DFT results

triclinic Zr15VO32 (space group P1, no. 1)
functional: r2SCAN+U
crystal density: 5.69 g cm⁻³
energy relative to competing phases: 16 meV per atom

RbRh5S8 (space group C2/m)
functional: DFT-HSE06
net magnetization: 0.00 μ_B/atom

cubic Sr3Ni4In4 (space group I-43m, no. 217)
functional: DFT (LDA)
crystal density: 6.84 g cm⁻³
energy relative to competing phases: -4 meV per atom
density of states at the Fermi energy: 0.63 per eV per atom

monoclinic Ca3LaNi2 (space group C2/m, no. 12)
functional: DFT-r2SCAN
crystal density: 3.58 g cm⁻³
energy relative to competing phases: 25 meV per atom
cohesive energy per atom: 3.36 eV atom⁻¹
density of states at the Fermi energy: 0.82 per eV per atom

monoclinic Gd2Fe2CP2 (space group C2/m, no. 12)
functional: DFT-r2SCAN
V/N: 15.7 Å³/atom

orthorhombic ZrMoO4 (space group Cmmm, no. 65), (010) facet
functional: DFT-r2SCAN
surface formation energy: 1.24 J/m²

trigonal CaAlSi2 (space group P-3m1, no. 164)
functional: DFT-r2SCAN
ΔE_f: -0.36 eV atom⁻¹

rhombohedral CdSn2As2 (space group R-3m, no. 166)
functional: r2SCAN+rVV10
ΔE_f: -0.11 eV atom⁻¹

orthorhombic Co3Ga2Ge (space group Cmmm, no. 65)
functional: PBEsol+DMFT at 600 K with a fixed double counting
DMFT magnetic-ion character of the band-edge states (lesser of the two edge values, 0 if there is no gap or a broad band defines it): 0.00 %

spinel CdCr2S4 (space group Fd-3m, no. 227), (311) facet
functional: DFT-r2SCAN
remark: may be polar
surface formation energy: 0.88 J/m²

NaFeF3 (space group Cmcm)
functional: r2SCAN+U
maximum local magnetic moment: 3.47 Bohr magnetons
spontaneous magnetization: 0.00 T
min(E_non-FM) − E_FM: -9 meV per magnetic atom
expt.: NaFeF3 (Pnma): ordered moment = 4.246 μB (for Fe, 2 K, neutron powder diffraction)

InGaN2 (space group I-42d)
functional: DFT-HSE06
V/N: 13.3 Å³/atom

monoclinic Sm2PtGe2 (space group C2/m, no. 12), (20-1) facet
functional: DFT-r2SCAN
electron work function: 2.92 eV

rhombohedral Li8MnO6 (space group R-3, no. 148)
functional: DFT-r2SCAN
ΔE_f: -2.06 eV atom⁻¹

triclinic LiBi2Cl7 (space group P-1, no. 2), (110) facet
functional: r2SCAN+rVV10
surface formation energy: 0.17 J/m²

BaAlF5 (space group P212121), start: HSE06
functional: GW (G0W0@HSE06)
calculated bandgap: 12.95 eV